First-principles data

- cubic Mg2TlIn [F-43m, no. 216]: PET-OMat-S (machine-learned potential) volume per atom 25.7 Å³/atom
- LuOs3B2 [P6/mmm]: PBEsol computed band gap 0.00 eV [expt.: band gap = 0 eV (a metal, no gap)]
- tetragonal CuAlSiSe4 [I-4, no. 82]: PBE (remark: doubtful) hole eff. mass (directional harmonic avg.) 0.496 m₀
- TaNb5N6 [P3m1]: PBE volume per atom 13.2 Å³/atom
- TiSnS4 [Cmmm]: PBE (remark: doubtful) electronic DOS in a window of about ±0.2 eV centered on the Fermi energy 0.123 states/eV per atom
- cubic V3Sb7 [Im-3m, no. 229], in the unit cell of Mo3Sb7: revTPSS electronic DOS in a window of about ±0.4 eV centered on the Fermi energy 0.849 states/eV per atom
- Fe4Co [Fmmm], +4.5% shear strain between [100] and [010]: PBEsol mean nearest-neighbour distance 2.369 Å, shortest Fe–neighbor distance in the first coordination shell 2.369 Å, maximum first-shell bond length around iron 2.472 Å
- monoclinic Pb2ZrSnO6 [Cm, no. 8]: PBE lowest Γ-point phonon frequency excluding acoustic modes (imaginary reported as negative) 33.74 cm-1, mean high-frequency relative permittivity 5.800, polarization-averaged long-wavelength refractive index 2.408
- tetragonal PtPdAu6 [P4/mmm, no. 123]: MACE-MPA-0 (machine-learned potential) (remark: without LO-TO splitting) maximum zone-center phonon frequency (no LO-TO splitting) 148 cm-1
- marcasite FeTe2 [Pnnm]: PBE (remark: doubtful) electronic DOS in a window of about ±0.2 eV centered on the Fermi energy 0.146 states/eV per atom
- HfO2 [Pca21], at 10 GPa: B3LYP computed smallest direct gap 6.767 eV [expt.: HfO2 (monoclinic, P21/c) at ambient pressure: smallest direct gap = 5.61 eV (powder, 300 K, diffuse reflectance)]
- monoclinic scandium(III) sulfide (Sc2S3) [C2/m, no. 12], +0.5% [010] uniaxial strain: PBE computed band gap 0.98 eV [expt.: unstrained Sc2S3 (Fddd): band gap = 2.8 eV]